1. C16H22Se8 in P-1: r2SCAN+D3(BJ) (remark: without LO-TO splitting) highest-frequency Γ mode without LO–TO splitting 3132 1/cm
2. Cu5MoNb6 in Immm: MACE-MPA-0 (machine-learned potential) (remark: doubtful: it relaxed to a cell whose proportions differ from the given one's by over 8%; without LO-TO splitting) highest-frequency Γ mode without LO–TO splitting 217 1/cm
3. Rb2PdS2 in Cmc21: r²SCAN (remark: without LO-TO splitting) highest-frequency Γ mode without LO–TO splitting 319 1/cm
4. As3Ga8P4Sb in P3m1: GFN1-xTB (tight binding) (remark: without LO-TO splitting) highest-frequency Γ mode without LO–TO splitting 344 1/cm
5. ordered CdS0.5Se0.5, isolated sheet: GGA-PBEsol (remark: without LO-TO splitting) highest-frequency Γ mode without LO–TO splitting 231 1/cm
6. Cl2Zn, isolated sheet, -0.75% biaxial strain in its plane: DFT-LDA (remark: without LO-TO splitting) highest-frequency Γ mode without LO–TO splitting 295 1/cm
7. GaAl4BAs6 in P3m1: GGA-PBEsol (remark: without LO-TO splitting) highest-frequency Γ mode without LO–TO splitting 628 1/cm
8. K2Cu in P6/mmm: MACE-MPA-0 (machine-learned potential) (remark: without LO-TO splitting) highest-frequency Γ mode without LO–TO splitting 126 1/cm
9. AgCu7 in Fm-3m: GGA-PBEsol (remark: without LO-TO splitting) highest-frequency Γ mode without LO–TO splitting 269 1/cm
10. B4TaW2 in Immm: GGA-PBEsol (remark: without LO-TO splitting) highest-frequency Γ mode without LO–TO splitting 754 1/cm
11. HfPd4Sn3 in R-3m: PET-OMAD-S (machine-learned potential) (remark: without LO-TO splitting) highest-frequency Γ mode without LO–TO splitting 170 1/cm
12. B1 AsIn: GGA-PBEsol (remark: without LO-TO splitting) highest-frequency Γ mode without LO–TO splitting 124 1/cm [expt.: AsIn (zinc blende, F-43m): highest zone-centre phonon 217.3 cm⁻¹ (300 K, Raman)]
13. Br2IRb in R-3m: PET-OMat-S (machine-learned potential) (remark: without LO-TO splitting) highest-frequency Γ mode without LO–TO splitting 154 1/cm
14. Fe2Sn2Y in I4/mmm: PET-OMat-S (machine-learned potential) (remark: without LO-TO splitting) highest-frequency Γ mode without LO–TO splitting 218 1/cm
15. Fe4TiZn in F-43m: PET-OMat-S (machine-learned potential) (remark: without LO-TO splitting) highest-frequency Γ mode without LO–TO splitting 392 1/cm
16. MgO3Ti in P4mm: GGA-PBEsol (remark: without LO-TO splitting) highest-frequency Γ mode without LO–TO splitting 809 1/cm [expt.: MgO3Ti (R-3): highest zone-centre phonon 714 cm⁻¹ (powder, 293 K, Raman spectroscopy)]
17. C2Li2N2OS in Pm: SevenNet-l3i5+D3(BJ) (machine-learned potential) (remark: without LO-TO splitting) highest-frequency Γ mode without LO–TO splitting 2235 1/cm
18. BrCl2I in P-1: HSE06+D3(BJ) (remark: without LO-TO splitting) highest-frequency Γ mode without LO–TO splitting 326 1/cm
19. As4GeVZn2 in I-42m: MACE-MPA-0 (machine-learned potential) (remark: not the ground state; without LO-TO splitting) highest-frequency Γ mode without LO–TO splitting 275 1/cm
20. Co3Pd8 in C2/m: SevenNet-l3i5 (machine-learned potential) (remark: without LO-TO splitting) highest-frequency Γ mode without LO–TO splitting 226 1/cm
21. InP4ScY2 in I-4m2: PET-MAD-S 1.6 (machine-learned potential) (remark: without LO-TO splitting) highest-frequency Γ mode without LO–TO splitting 301 1/cm
22. Au2ZnIn3 in Pn-3m: MACE-MPA-0 (machine-learned potential) (remark: without LO-TO splitting) highest-frequency Γ mode without LO–TO splitting 146 1/cm
23. Al4Co3Ni5 in P3m1: SevenNet-l3i5 (machine-learned potential) (remark: without LO-TO splitting) highest-frequency Γ mode without LO–TO splitting 336 1/cm
24. Ga3Ir7 in C2/m: GGA-PBEsol (remark: without LO-TO splitting) highest-frequency Γ mode without LO–TO splitting 288 1/cm